Calculated properties

formula	space group	case	theory	remark	result	experiment
monoclinic Br8 Hf1 Zr1	P2	neutral vacant Br site (VBr) (site 2 of 4), 30-atom cell	r2SCAN	-	net spin moment of the cell 1 μB; largest spin moment on one atom 0.358 μB	-
orthorhombic C1 Ge1 Si2	Pmn21	In-on-Si substitution (InSi) (3-fold site), 25% In	LDA	doubtful	density of states within about 0.4 eV of the Fermi level 0.094 states/eV per atom	-
cubic Cd1 Hg3 Te4	P-43m	-	r2SCAN	-	volume 35.5 Å³/atom	-
orthorhombic As1 Ga3 Sb2	Imm2	(010) face, 12.9 Å film	PBE	-	mean distance to the nearest neighbour 2.561 Å; distance between the film's outermost nuclei 11.23 Å; shortest distance between two atoms 2.474 Å	-
tetragonal LaC2	I4/mmm	-	PBE	-	density of states within about 0.2 eV of the Fermi level 0.334 states/eV per atom; mean Fermi velocity 7.352 10⁵ m/s	-
orthorhombic Ge1 Si1	Pmna	(100) face, 7.9 Å film, hydrogen-capped	PBE	-	electron affinity 3.46 eV	-
monoclinic Al1 B2 Ga2 N8 Sc3	C2	-	MACE-MPA-0 (machine-learned potential)	doubtful: it relaxed to a cell whose proportions differ from the given one's by over 8%	bulk modulus 172 GPa	-
tetragonal O3 W1	P-421m	-	PBE	-	calculated widest gap near the Fermi level 1.179 eV; calculated gap between filled and empty levels 1.179 eV	O3 W1 (P21/c): band gap = 2.7 eV
double perovskite Cs2AgInF6	-	-	PET-MAD-S 1.6 (machine-learned potential)	-	volume 18.6 Å³/atom	-
orthorhombic Al1 N3 Sc2	Cmcm	-	PET-OMat-S (machine-learned potential)	without LO-TO splitting	top optical phonon 646 cm-1	-
ScAl3Ga4S12	R3	-	PET-OMat-S (machine-learned potential)	-	shear modulus (Hill average) 32.49 GPa; Young's modulus (Hill average) 86.51 GPa; highest zone-centre vibration of the computed cell 380.8 cm⁻¹; Poisson's ratio (Hill average) 0.332; longitudinal speed of sound in a polycrystal 6.056 km/s; transverse speed of sound in a polycrystal 3.040 km/s	-
Al3As2PO12	C2	-	MACE-MPA-0 (machine-learned potential)	-	volume 14.5 Å³/atom	-
TiNbGe4	F222	-	PET-OMat-S (machine-learned potential)	-	lowest optical phonon at the zone centre (negative if imaginary) 97.96 cm⁻¹	-
half-Heusler TiPtGe	-	(110) face, 10.6 Å film	PBE	-	surface energy 1.90 J/m2	-
trigonal Bi1 I3	P-31m	atomically thin sheet, 2 layers	HSE06	-	calculated smallest direct gap 3.096 eV	bulk Bi1 I3 (R-3): smallest direct gap = 1.96 eV (single crystal, spectroscopic ellipsometry)
Ba2Si	Fm-3m	(111) surface, 4.6 Å film	r2SCAN	-	ionization energy 2.11 eV	-